Simulation summary

Compound  Symmetry  System  Functional  Remark  Result  experimental value
As3N5  Imm2, No. 44  +2.4% equibiaxial strain in (100)  PBEsol+D3(BJ)  doubtful  hole mass (harmonic mean over directions) 1.410 m_e  -
tsumoite (BiTe)  -  -  GFN1-xTB (tight binding)  -  shear modulus (Hill average) 27.04 GPa; Young's modulus (Hill average) 72.11 GPa; elastic constant C11 109.6 GPa; elastic constant C12 37.70 GPa; elastic constant C13 66.19 GPa; elastic constant C33 90.59 GPa  -
NbTiN  Pmn21  -  PET-OMAD-S (machine-learned potential)  -  volume 13 Å³/atom  -
B-Ta2O5  C2/c  -  HSE06@PBE  -  theoretical band gap 5.0 eV  Ta2O5 (phase not stated): band gap = 4.0 eV (approximate)
ordered Si0.5Ge0.25Sn0.25  P-4m2, No. 115  +1% equibiaxial strain in (001)  revPBE  without LO-TO splitting  highest zone-center phonon frequency 361 cm-1  -
NbZrPbBaO6  Pmmm, No. 47  -  MACE-MPA-0 (machine-learned potential)  -  volume 15 Å³/atom  -
ordered In0.5Ga0.5N  P3m1, No. 156  applied [0001]–[1-100] shear of +2.4%  PBEsol  without LO-TO splitting  highest zone-center phonon frequency 646 cm-1  -
WNbS4  P-6m2, No. 187  +1.6% equibiaxial strain in (0001)  vdW-DF-C09  -  volume 18 Å³/atom  -
Fe2KPBr  I4mm, No. 107  at 2 GPa  PBE  -  density of states within about 0.2 eV of the Fermi level 0.572 states/eV per atom; spin polarisation near the Fermi level -42.45 %; largest spin moment on one atom 2.465 μB  -
Cd2STe  P3m1  -  SCAN  -  formation energy -0.6 eV/atom  -
ordered Ge0.25Si0.75  P-4m2, No. 115  -  LAK  -  bulk modulus 90 GPa  -
rock-salt GaN  Fm-3m  -1.5% biaxial strain in the (001) plane  GFN1-xTB (tight binding)  -  volume 11 Å³/atom  unstrained GaN (P63mc): volume = 11.52 Å³/atom (diffraction)
MnCoNiGe  F-43m  -  PBE  -  formation energy -0.2 eV/atom  -
rock-salt InN  Fm-3m  +0.75% biaxial strain in the (001) plane  LDA  -  energy relative to the unstrained cell 1.384 meV/atom; mean in-plane stress, positive in tension 2.299 GPa  -
Pd3Pt3CoMn  P-4m2, No. 115  -  WC  -  net magnetic moment 1.0 μB/atom  -
Li5In3O4  C2/m, No. 12  -  PBE  -  volume 14 Å³/atom  -
NiAs2O4  P42/mbc  -  CHGNet 0.3.0 (machine-learned potential)  -  volume 15 Å³/atom  -
WNbSe4  P-6m2, No. 187  -3.6% equibiaxial strain in (0001)  WC  -  density of states within about 0.2 eV of the Fermi level 0.535 states/eV per atom  -
α-PbO2-type TiO2  -  -  optB88-vdW  -  volume 10 Å³/atom  TiO2 (P42/mnm): volume = 10.38 Å³/atom (diffraction)
Ru2Ba3O7  I4/mmm, No. 139  -  r²SCAN  -  density of states within about 0.4 eV of the Fermi level 0.259 states/eV per atom; spin polarisation near the Fermi level -60.86 %; largest spin moment on one atom 1.555 μB  -
B2 MnNi  Pm-3m, No. 221  -1% equibiaxial strain in (001)  PET-OMat-S (machine-learned potential)  -  lowest optical phonon at the zone centre (negative if imaginary) 242.4 cm⁻¹  -
Cd6S3SeTe2  P3m1, No. 156  -  PBEsol  -  volume 28 Å³/atom  -
SnSrLi2S4  I-42m, No. 121  under uniaxial strain of +2.4% in the [100] direction, other dimensions fixed  PBE  -  hole mass (harmonic mean over directions) 0.890 m_e; energy relative to the unstrained cell 2.881 meV/atom; uniaxial stress, positive in tension 1.724 GPa  -
MnCd2O4  Fmmm, No. 69  same cell size and shape as Pb2MnO4  PBE  -  theoretical band gap 0.0 eV  -